Simulation summary

RuVO5 (P4/n) / r2SCAN+U / max. atomic moment 1.18 Bohr magnetons / μ_0M_s 0.00 T / energy change from FM to the most stable non-FM ordering -180 meV per magnetic atom
CoAl2O4 (Fd-3m) / r²SCAN / max. atomic moment 2.43 Bohr magnetons / μ_0M_s 0.00 T / energy change from FM to the most stable non-FM ordering -17 meV per magnetic atom [measured: ordered moment 1.9 μB (spinel, for Co, collinear, along [001])]
CoCrVO5 (C2/c) / r2SCAN+U / max. atomic moment 2.58 Bohr magnetons / μ_0M_s 0.00 T / energy change from FM to the most stable non-FM ordering -19 meV per magnetic atom
Ca2MnWO6 (P2_1/c) / r²SCAN / max. atomic moment 4.10 Bohr magnetons / μ_0M_s 0.00 T / energy change from FM to the most stable non-FM ordering -20 meV per magnetic atom [measured: ordered moment 4.91 μB (for Mn, 1.9 K, neutron powder diffraction)]
CsCuCoF6 (C2/c) / r2SCAN+U / max. atomic moment 3.05 Bohr magnetons / μ_0M_s 0.00 T / energy change from FM to the most stable non-FM ordering -33 meV per magnetic atom
Sr3BiCrO3 (P63/m) / r²SCAN / max. atomic moment 2.22 Bohr magnetons / μ_0M_s 0.00 T
RbFeO2 (P4_12_12) / r2SCAN+U / max. atomic moment 3.67 Bohr magnetons / μ_0M_s 0.00 T / energy change from FM to the most stable non-FM ordering -337 meV per magnetic atom [measured: RbFeO2 (Pbca): ordered moment 3.925 μB (for Fe, neutron powder diffraction)]
ferberite (FeWO4) / r2SCAN+U / max. atomic moment 3.45 Bohr magnetons / μ_0M_s 0.00 T [measured: ordered moment 4.75 μB (for Fe, 30 K, neutron powder diffraction)]
LiMnRe3O12 (Pm) / PBE+U / max. atomic moment 4.23 Bohr magnetons / μ_0M_s 0.00 T / energy change from FM to the most stable non-FM ordering -1 meV per magnetic atom
cubic PbVO3 (Pm-3m) / r²SCAN / max. atomic moment 0.87 Bohr magnetons / μ_0M_s 0.20 T / absolute value of the spin polarization at EF 100 % / energy change from FM to the most stable non-FM ordering 14.4 meV per magnetic atom
AgBaF4 (Cmc2_1) / r²SCAN / max. atomic moment 0.43 Bohr magnetons / μ_0M_s 0.00 T / energy change from FM to the most stable non-FM ordering -66 meV per magnetic atom
Cu9O10 (P2/m) / r²SCAN (remark: the magnetic order is undecided) / max. atomic moment 0.58 Bohr magnetons / μ_0M_s 0.16 T / absolute value of the spin polarization at EF 96 %
NiCoMnO6 (P312) / r2SCAN+U (remark: the magnetic order is undecided) / max. atomic moment 2.63 Bohr magnetons / μ_0M_s 0.24 T / energy change from FM to the most stable non-FM ordering -2 meV per magnetic atom
LuCrF5 (P4/mmm) / r²SCAN / max. atomic moment 2.95 Bohr magnetons / μ_0M_s 0.00 T / energy change from FM to the most stable non-FM ordering -16 meV per magnetic atom
Ca3Cu2Mn3O12 (P1) / r2SCAN+U (remark: the magnetic order is undecided) / max. atomic moment 2.64 Bohr magnetons / μ_0M_s 0.25 T / energy change from FM to the most stable non-FM ordering -31 meV per magnetic atom
GdAg2Zn (Fm-3m) / r²SCAN / max. atomic moment 7.16 Bohr magnetons / μ_0M_s 1.11 T / absolute value of the spin polarization at EF 13 % / energy change from FM to the most stable non-FM ordering 4 meV per magnetic atom